formula & symmetry & case & method & remark & result & observed \\
\hline
ordered Co$_{2}$Hf$_{0.5}$Zr$_{0.5}$Si$_{2}$ & #12 & (010) surface plane, film 5.5 angstroms in thickness & WC & - & mean density of states in a window of roughly ±0.2 eV centred on E$_{F}$ 1.013 states/eV per atom & - \\
Bi$_{3}$Se$_{4}$ & #166 & 2D slab, 1 layer thick & DFT-LDA & - & cleavage energy 0.2 J/m² & - \\
AuAlS3 & Cc & (010) surface, 22.5 Å film & DFT (PBEsol) & - & conduction band minimum below the vacuum level 5.8 eV & - \\
AlBNAs & Cm & - & DFT (PBEsol) & - & enthalpy of formation -0.4 eV per atom & - \\
MoVS4 & P-6m2 & Sb substituting for V, 1 in 4 & r²SCAN+D3(BJ) & - & mean density of states in a window of roughly ±0.4 eV centred on E$_{F}$ 0.128 states/eV per atom; electron spin polarization in an energy window around E$_{F}$ 23.14 %; net magnetic moment of the simulation cell (spin only) 3.868 Bohr magnetons; largest local magnetic moment (spin contribution) 1.271 Bohr magnetons & - \\
ordered Sc$_{2}$Se$_{0.5}$Te$_{2.5}$ & #8 & 2D slab, 1 layer thick & HSEsol & - & computed band-gap energy 1.0 eV & - \\
NiSbS & P213 & (001) surface, 5.9 Å film & DFT (PBEsol) & - & specific surface energy 0.7 J/m² & - \\
MgV2O6 & C2/m & (110) surface, 9.6 Å film & PBE+U & doubtful: it includes the strain energy of another functional's geometry & specific surface energy 0.6 J/m² & - \\
C$_{4}$CoSc$_{3}$ & #71 & (100) surface plane, film 3.4 angstroms in thickness & r2SCAN meta-GGA & - & mean density of states in a window of roughly ±0.2 eV centred on E$_{F}$ 0.848 states/eV per atom & - \\
Al$_{5}$GaN$_{6}$ & #156 & - & HSE06@PBE & - & computed maximum gap around the Fermi energy 4.850 eV; computed HOMO-LUMO gap 4.850 eV & - \\
ordered AlP$_{0.8}$As$_{0.2}$ & #44 & (100) surface plane, film 7.8 angstroms in thickness & r2SCAN meta-GGA & - & conduction band minimum below the vacuum level 4.2 eV & - \\
Si6C4SnGe & P1 & - & MACE-MPA-0 (machine-learned potential) & - & enthalpy of formation 0.2 eV per atom & - \\
C$_{2}$CoN$_{2}$S$_{2}$ & #12 & 2D slab, 3L & r²SCANh & - & computed band-gap energy 1.9 eV & bulk C2CoN2S2 (C2/m): band gap = 3.2 eV (powder, diffuse reflectance) \\
Hf2TiN3 & I4/mmm & - & DFT (PBE) & - & atomic volume 11 Å3/atom & - \\
LaNb$_{2}$O$_{8}$Sc & #8 & - & RPBE & doubtful: it includes the strain energy of another functional's geometry & enthalpy of formation -2.9 eV per atom & - \\
FeB-type titanium monosilicide & #62 & (001) surface plane, film 7.5 angstroms in thickness & DFT (PBEsol) & doubtful: it includes the strain energy of another functional's geometry & specific surface energy 2.7 J/m² & - \\
CdZnAl4O8 & Cm & neutral O vacancy (site 8 of 8), 28-atom cell & DFT (PBEsol) & - & average outward movement of the atoms coordinating the defect site -0.101 angstrom; largest displacement magnitude among host-lattice atoms 0.457 angstrom & - \\
GeHfN$_{8}$Si$_{4}$ & #6 & - & GFN1-xTB (tight binding) & doubtful: the cell is unstable against strain in DFT & G$_{H}$ 32.00 GPa; Young's modulus E in the Hill approximation 87.70 GPa & - \\
F$_{4}$MnNa & #14 & - & DFT (PBE) & - & enthalpy of formation -2.6 eV per atom & - \\
Y2CoAgBi2 & R3m & - & DFT (PBE) & doubtful: it includes the strain energy of another functional's geometry & enthalpy of formation -0.4 eV per atom & - \\
CGeS$_{4}$ & #82 & In$_{Ge}$ center, 1 of 5 replaced & r2SCAN meta-GGA & - & substitutional energy 0.4 eV & - \\
chalcopyrite magnesium silicon nitride & #122 & neutral Mg$_{Si}$ center, supercell of 32 atoms & DFT (PBEsol) & - & average outward movement of the atoms coordinating the defect site 0.255 angstrom; largest displacement magnitude among host-lattice atoms 0.265 angstrom & - \\
BiGeSbSe$_{4}$ & #160 & neutral V$_{Se}$ center (next to 3 Sb), 28-atom supercell, referenced to the pure elements & PET-OMAD-S (machine-learned potential) & doubtful: it includes the strain energy of another functional's geometry & formation enthalpy 1.5 eV & - \\
NiAs-type TiAs & P63/mmc & (11-20) surface, 5.4 Å film & DFT-LDA & - & WF 4.3 eV & - \\
Ga3Al2P3As2 & R3m & - & PET-OMat-S (machine-learned potential) & - & softest optical mode frequency at q = 0 (negative if unstable) 49.20 cm^-1 & - \\
InGaZnO4 & R3m & - & PBE+D3(BJ) & - & computed band-gap energy 1.2 eV & InGaZnO4 (R-3m): band gap = 3.27 eV (powder, optical gap) \\
cubic columbium carbide & - & neutral N$_{i}$ center, 54-atom supercell, C-rich conditions & r²SCAN+rVV10 & doubtful: it includes the strain energy of another functional's geometry & formation enthalpy 3.5 eV & - \\
InN & - & (110) film, about 11 Å thick, with Sc for the outermost In & DFT (PBE) & - & E$_{vac}$ − E$_{VBM}$ 3.5 eV & - \\
zinc-blende Si$_{0.5}$Ge$_{0.5}$ & #216 & - & DFT-LDA & - & G$_{H}$ 62.12 GPa; Young's modulus E in the Hill approximation 150.1 GPa; second-order elastic constant C$_{11}$ 148.3 GPa; second-order elastic constant C$_{12}$ 54.64 GPa; second-order elastic constant C$_{44}$ 75.07 GPa; VRH Poisson's ratio 0.208 & - \\
lithium calcium orthosilicate & #121 & - & HSE06@PBE & - & computed band-gap energy 7.2 eV & - \\
rock-salt strontium monoxide & #225 & (001) surface plane, film 10.4 angstroms in thickness & DFT (PBE) & - & computed lowest direct bandgap 2.387 eV & bulk SrO (NaCl type, Fm-3m): smallest direct gap = 5.79 eV (single crystal, 2 K, direct gap at X point) \\
AlIn$_{2}$N$_{3}$ & - & film, in (100) orientation,, film thickness ~10 Å, plane indexed on the ordered lattice, Sc replacing the outermost In atoms & DFT (PBE) & - & conduction band minimum below the vacuum level 2.1 eV & - \\